DFT results

LiSbTe2 (R-3m) was studied in PBEsol, where its hole effective mass mh* harmonically averaged over directions equals 0.581 m_e, its Voigt–Reuss–Hill shear modulus equals 23.59 GPa, its Young's modulus (Voigt–Reuss–Hill average) equals 58.57 GPa, its C11 equals 72.83 GPa and its C12 equals 19.21 GPa.

Within PBE+U, AgCdCoF6 (P-31c) is found to have a magnetic moment per atom of 0.4 Bohr magnetons per atom.

Within PBEsol, AlGa₄InP₆ (Cm, No. 8) is found to have a computed energy band gap of 1.2 eV.

Within PBEsol, AgMgN (Pnma, No. 62) is found to have a largest Mg–ligand distance in the first coordination shell of 2.232 Å.

alpha-germanium telluride (R3m, No. 160) was studied in SCAN, where its cell volume per atom equals 26 Å3/atom. Experiment gives GeTe (Fm-3m) a volume of 27.16 Å³/atom (diffraction).

Within TPSS, In4AlAsSb4 (R3m) (remark: doubtful: it includes the strain energy of another functional's geometry) is found to have a formation energy of -0.1 eV atom⁻¹.

Within RPBE, CsCl-type CuZr is found to have a DOS near EF (about ±0.2 eV) of 1.450 states/eV per atom and an average band velocity magnitude at EF of 2.808 10⁵ m/s.

Within LDA, IMgS₂Sc (I4̄m2, No. 119) is found to have a formation energy of -1.7 eV atom⁻¹.